ordered In0.5Ga0.5N (space group #166)
functional: PBEsol
volume per atom: 11 Å3/atom

RhMoZrHf (space group #99)
functional: r²SCAN+SOC
volume per atom: 18 Å3/atom

cubic HfSrO3 (space group #221), at 10 GPa
functional: PBEsol
volume per atom: 13 Å3/atom

ZnPdMgSr (space group #160)
functional: AM05
volume per atom: 24 Å3/atom

NiCu2 (space group P-3m1)
functional: SG4
volume per atom: 11 Å3/atom

Al3Cu2Pt (space group #65)
functional: r2SCAN
volume per atom: 13 Å3/atom

AlPO4 (space group P21)
functional: LDA
volume per atom: 14 Å3/atom
experimental value: AlPO4 (P3121): volume 12.89 Å³/atom (diffraction)

WScB2 (space group #38)
functional: N12
volume per atom: 11 Å3/atom

AlN (space group R3m)
functional: PBEsol
volume per atom: 10 Å3/atom
experimental value: AlN (P63mc): volume 10.43 Å³/atom (diffraction)

Si2CGe (space group #122), -1.5% (001) biaxial strain
functional: PET-OMat-S (machine-learned potential)
volume per atom: 15 Å3/atom

WTaSe3S (space group #6), +0.75% (001) biaxial strain
functional: HSE06+D3(BJ)
volume per atom: 19 Å3/atom

ordered Mg0.25Zn0.75Te (space group #156)
functional: r2SCAN
volume per atom: 30 Å3/atom